Calculated properties

hybrid DFT (HSE06) gives CsBS2 [Immm] a calculated E$_{g}$ of 3.60 eV.
hybrid DFT (HSE06) predicts that zinc azide [C2] has a calculated E$_{g}$ of 4.98 eV.
r2SCANh predicts that Rb$_{4}$Ra$_{2}$SnAs$_{4}$ [Cc] has a calculated E$_{g}$ of 1.09 eV.
DFT (r2SCAN) gives YBi$_{3}$ [P6$_{3}$/mmc] a calculated E$_{g}$ of 0.00 eV.
hybrid DFT (HSE06) gives Ba$_{3}$Sm$_{4}$O$_{9}$ [R3] (remark: 4f levels left out) a calculated E$_{g}$ of 4.66 eV.
DFT (r2SCAN) predicts that K$_{2}$Mn$_{3}$S$_{4}$ [P2/c] has a calculated E$_{g}$ of 2.13 eV.
GW (G0W0@HSE06) gives NaLiS [P4/nmm] a calculated E$_{g}$ of 5.48 eV.
DFT (r2SCAN) gives UNi$_{2}$H$_{6}$ [P6/mmm] a calculated E$_{g}$ of 0.00 eV.
r2SCANh gives LiZnAlAs2 [Fdd2] a calculated E$_{g}$ of 1.95 eV.
DD-r2SCANH with spin-orbit coupling predicts that Te$_{3}$SeO$_{8}$ [P-1] has a calculated E$_{g}$ of 4.60 eV.
r2SCAN+U+rVV10 predicts that KNaMn$_{2}$O$_{4}$ [Pmmn] has a calculated E$_{g}$ of 2.25 eV.
DFT (r2SCAN) gives La2Ti2Sb2O3 [I4/mmm] a calculated E$_{g}$ of 0.00 eV.
HSEsol predicts that Cu$_{2}$ZnHfTe$_{4}$ [P-42m] has a calculated E$_{g}$ of 2.10 eV.
r2SCAN+rVV10 predicts that Nb$_{9}$Se [P2$_{1}$/m] has a calculated E$_{g}$ of 0.00 eV.
GW (G0W0@r2SCAN) predicts that LiBaInSb$_{2}$ [I-4m2] (start: r²SCAN) has a calculated E$_{g}$ of 0.60 eV.
DFT (r2SCAN) predicts that magnesium nitride [R-3c] has a calculated E$_{g}$ of 1.82 eV. Measurements on Mg3N2 (anti-bixbyite, Ia-3) find a band gap of 2.8 eV.
DFT (r2SCAN) gives Fr$_{2}$GeH$_{6}$ [R3m] a calculated E$_{g}$ of 3.07 eV.
DFT (r2SCAN) gives KCrF$_{4}$ [P-62m] a calculated E$_{g}$ of 2.85 eV.
r2SCAN+rVV10 predicts that Pt$_{2}$Au$_{2}$S$_{3}$ [I4$_{1}$/amd] has a calculated E$_{g}$ of 1.06 eV.
DFT (r2SCAN) gives Mn$_{4}$FeOs [Cmmm] a calculated E$_{g}$ of 0.00 eV.
r2SCAN+rVV10 predicts that La$_{2}$PCl$_{3}$ [Pn-3m] has a calculated E$_{g}$ of 1.58 eV.
hybrid DFT (HSE06) predicts that Ba$_{6}$ZnN$_{3}$ [P6$_{3}$/m] has a calculated E$_{g}$ of 0.00 eV.
hybrid DFT (HSE06) gives orthorhombic lithium magnesium nitride a calculated E$_{g}$ of 3.49 eV. As measured, LiMgN (alloy, Fm-3m) has a band gap of 3.2 eV (photoacoustic spectroscopy).
DFT-PBE predicts that LiEuP [P6$_{3}$/mmc] has a calculated E$_{g}$ of 0.00 eV.
r2SCAN0 gives potassium fluoride [Fm-3m] a calculated E$_{g}$ of 9.49 eV. Experimentally, KF (Fm-3m) has a band gap of 10.8 eV.
DD-r2SCANH with spin-orbit coupling predicts that RaBaHf$_{2}$O$_{6}$ [Fm-3m] has a calculated E$_{g}$ of 6.04 eV.
hybrid DFT (HSE06) predicts that CsNaTl$_{2}$Be$_{2}$F$_{8}$ [P-3m1] has a calculated E$_{g}$ of 6.46 eV.
G0W0 with spin-orbit coupling predicts that Ba$_{2}$YBiO$_{6}$ [R-3] has a calculated E$_{g}$ of 4.31 eV.
DFT-PBE gives zinc metaphosphate [C2/c] a calculated E$_{g}$ of 4.67 eV.
DFT (r2SCAN) gives HgPdV$_{2}$S$_{4}$ [C2/m] a calculated E$_{g}$ of 0.00 eV.
DFT (r2SCAN) predicts that Mg3MnC [P3m1] has a calculated E$_{g}$ of 0.00 eV.
HSEsol predicts that Cs2AgBiBr6 [R-3m] has a calculated E$_{g}$ of 1.69 eV. In the lab, Cs2AgBiBr6 (double perovskite, Fm-3m) shows a band gap of 1.95 eV (diffuse reflectance).